Simulation summary

CsI (space group Fm-3m, No. 225) by GW (G0W0 from PBEsol) => calculated E_g (direct) 6.125 eV [measured: CsI (B2 (CsCl-type), Pm-3m): band gap 6.3 eV]
SrMg2N2 (space group P-3m1, No. 164), +1.6% biaxial strain parallel to (0001) by HSE06+D3(BJ) => calculated E_g (direct) 2.826 eV
delafossite CuGaO2 (space group R-3m, No. 166) by GW (G0W0 from PBE) => calculated E_g (direct) 3.049 eV [measured: CuGaO2 (Pna21): band gap 1.47 eV (powder, diffuse reflectance absorption edge)]
rock-salt CaTe (space group Fm-3m), +1% biaxial strain in the (001) plane by PBE+D3(BJ) => calculated E_g (direct) 2.545 eV
Sc2AlN3 (space group I4/mmm) by HSE06 hybrid DFT => calculated E_g (direct) 1.422 eV
otavite (CdCO3) (space group R-3c), at 12 GPa by PBE0@PBE => calculated E_g (direct) 6.711 eV
zircon-type YVO4 by mBJ => calculated E_g (direct) 3.841 eV [measured: band gap 3.7 eV (phosphor host, Eu activated)]
scheelite-type NaO4I (space group I41/a, No. 88) by HSEsol => calculated E_g (direct) 3.821 eV